Relaxed structures from a DFT study of Rh on C's site in Si2CN4 (Aea2)

They can include metastable forms and reference structures, such as a clean host or a free molecule. Learned potentials proposed many of the starting structures, and made any amorphous part.

A periodic cell (C11N48RhSi24, charge -1), relaxed in DD-RSH-CAM with forces of up to 0.30 eV/Å left:
84
Lattice="10.9346 0 0 5.4673 -6.963 -7.2743 5.4673 6.963 -7.2743" pbc="T T T"
C 16.383 0.008 -14.36
Rh 10.152 0.014 -13.353
N 19.671 -1.134 -12.179
C 19.46 0.117 -12.223
N 13.891 -1.135 -11.869
C 13.674 0.039 -11.914
N 13.475 1.213 -11.903
N 18.738 1.052 -11.805
Si 7.681 -4.12 -9.683
Si 13.164 -4.142 -9.678
Si 10.428 -2.835 -9.71
Si 15.882 -2.81 -9.675
Si 11.436 2.836 -9.713
Si 16.928 2.803 -9.692
Si 8.7 4.139 -9.7
Si 14.193 4.139 -9.676
C 10.925 0.002 -9.563
N 10.757 -1.179 -9.54
N 16.215 -1.173 -9.479
C 16.41 0.001 -9.483
N 11.096 1.183 -9.545
N 16.591 1.174 -9.426
N 11.661 -3.749 -8.921
N 17.124 -3.724 -8.914
N 8.935 -3.204 -8.925
N 14.384 -3.201 -8.918
N 7.484 3.206 -8.919
N 12.934 3.208 -8.938
N 15.675 3.695 -8.929
N 10.206 3.763 -8.926
Si 11.486 -4.148 -7.258
Si 8.774 -2.803 -7.264
Si 14.181 -2.815 -7.25
Si 7.689 2.802 -7.261
Si 13.079 2.775 -7.28
Si 10.382 4.159 -7.262
Si 5.985 -4.023 -7.221
Si 15.861 3.968 -7.239
N 11.062 -5.774 -7.087
N 8.465 -1.159 -7.069
N 13.636 -1.233 -7.059
C 13.491 -0.054 -7.117
C 8.326 0.022 -7.099
N 13.315 1.119 -7.14
N 8.206 1.205 -7.089
N 10.759 5.79 -7.056
N 5.446 5.526 -6.935
N 5.433 -5.516 -6.738
N 13.001 -3.834 -6.501
N 7.521 -3.681 -6.497
N 10.27 -3.187 -6.496
N 15.723 -2.963 -6.517
N 6.166 3 -6.498
N 11.602 3.208 -6.504
N 14.355 3.575 -6.498
N 8.875 3.804 -6.502
Si 14.243 4.145 -4.883
Si 13.129 -4.255 -4.826
Si 7.661 -4.106 -4.845
Si 4.893 -2.78 -4.819
Si 10.418 -2.804 -4.823
Si 6.041 2.761 -4.809
Si 11.473 2.852 -4.828
Si 8.735 4.184 -4.833
N 10.752 -1.151 -4.613
C 10.965 0.023 -4.621
N 11.179 1.197 -4.595
C 5.467 -0.012 -4.49
N 5.826 1.123 -4.474
N 5.11 -1.146 -4.447
N 11.631 -3.763 -4.077
N 6.165 -3.695 -4.087
N 3.419 -3.272 -4.076
N 8.9 -3.175 -4.077
N 7.524 3.233 -4.065
N 12.967 3.288 -4.068
N 4.779 3.678 -4.081
N 10.233 3.773 -4.069
C 2.708 0.004 -2.253
N 2.881 -1.176 -2.241
N 8.404 -1.179 -2.162
C 8.23 0.001 -2.2
N 2.549 1.188 -2.246
N 8.045 1.178 -2.21
